## PbSiS2Se2 in #5
PET-OMat-S (machine-learned potential) results
volume: 31 Å³/atom

## Ca2HgCuP2 in #187
PBEsol+D3 results
formation enthalpy: -0.6 eV atom⁻¹

## AlGa3N3P in #8
DFT-r2SCAN results
volume: 13 Å³/atom

## Hg8S3SeTe4 in #156
Stillinger-Weber (force field) results
Voigt–Reuss–Hill shear modulus: 16.19 GPa
E_VRH: 43.80 GPa
elastic tensor component C11: 69.65 GPa
elastic tensor component C12: 39.63 GPa
elastic tensor component C13: 37.30 GPa
elastic tensor component C33: 80.07 GPa

## ScPt2Ga4 in #166
DFT-HSE06 results
calculated E_gap: 0.0 eV

## Cu7Ge in Fm-3m, +2.25% shear strain between [110] and [001]
WC results
density of states N(E) averaged over approximately EF ± 0.2 eV: 0.277 states/eV per atom

## Ga2Sc3N5 in #12
DFT-r2SCAN results
calculated E_gap: 1.2 eV

## CdHgSTe in #25
TPSS results
volume: 31 Å³/atom

## Mn3Mo in #71, -2.4% biaxial strain in the (001) plane
DFT-PBEsol results
remark: without LO-TO splitting
highest optical phonon frequency at Γ: 299 cm⁻¹

## Ru2Ni2GeSi in #99
DFT-r2SCAN results
volume: 13 Å³/atom

## SrMgNBr in #166
PET-MAD-S 1.6+D3(BJ) (machine-learned potential) results
K0: 63 GPa

## ScGaAlN3 in #156
TM results
formation enthalpy: -1.1 eV atom⁻¹

## MgTaPt2 in #123
DFT (LDA) results
volume: 15 Å³/atom

## rock-salt ScS in #225, +3.6% uniaxial strain along [110]
AM05 results
volume: 17 Å³/atom
experiment: unstrained ScS (Fm-3m): volume = 17.23 Å³/atom (diffraction)

## HfScB4 in #191
DFT-r2SCAN results
density: 7.408 g/cm3
average nearest-neighbor distance ⟨dNN⟩: 2.048 Å
unit-cell parameter a: 3.137 Å
c lattice constant: 7.016 Å
mean distance d_avg of the 12 nearest atoms from the Sc site: 2.531 Å

## Ti4Ga3 in #191
DFT-r2SCAN results
density of states N(E) averaged over approximately EF ± 0.2 eV: 0.382 states/eV per atom